Calculated properties

We ran WC on zinc-blende ZnS and found that its volume per atom is 19.6 Å3/atom. When it is measured, the volume is 19.78 Å³/atom (diffraction).